When ZrO2 (P42/nmc) is measured, the volume is 11.16 Å³/atom (diffraction). When tetragonal zirconium oxide is calculated with rigid-ion Morse (force field) (remark: doubtful), the mean atomic volume is 11.0 Å³ per atom.

When HfNbN2 in P-6m2, hexagonal (+1% uniaxial strain along [11-20]) is calculated with DFT-PBEsol (remark: without LO-TO splitting), the maximum zone-center phonon frequency (no LO-TO splitting) is 645 1/cm.

When Ta2NbN3 in P-6, hexagonal (-3.6% biaxial strain in the (0001) plane, other dimensions held) is calculated with PET-OMat-S (machine-learned potential), the strain energy per atom is 72.48 meV per atom and the mean in-plane stress (negative in compression) is -29.97 GPa.

When PbSi5Ge6 in P-4m2 is calculated with DFT-PBEsol, the mean atomic volume is 22.8 Å³ per atom.

We ran DFT (LDA) on Al2NP in P3m1, trigonal (at 4.5 GPa) and found that its ΔV/V0 is -3.429 %.

We ran rVV10 on Pt2Si3C3Sn2 in P3m1, trigonal (-1.2% biaxial strain in the (11-20) plane) and found that its strain perpendicular to the (11-20) plane is 1.089 %.

When tetragonal BaTiO3 in P4mm is calculated with DFT-PBEsol, the energy relative to the Amm2 phase is 0.70 meV per atom.

When Na2HCl in R-3m is calculated with DFT-r2SCAN, the mean atomic volume is 18.3 Å³ per atom.

We ran DFT-PBEsol on dinickel germanide (Ni2Ge) in P63/mmc, hexagonal (on the lattice of Ni2Si) and found that its net magnetic moment μ is 0.00 μ_B/atom.

We ran DFT (LDA) on Sc2InAlO6 in R3, rhombohedral (R3 order with 54% unlike pairs) and found that its mean atomic volume is 10.8 Å³ per atom.

When Mn4CoP in P4/mcc, tetragonal is calculated with DFT (LDA), the DOS within ~0.4 eV of EF is 1.320 states/eV per atom.

We ran DFT-PBE on TaNbC2 in P-6 (+0.75% uniaxial strain along [0001]) and found that its mean atomic volume is 12.2 Å³ per atom.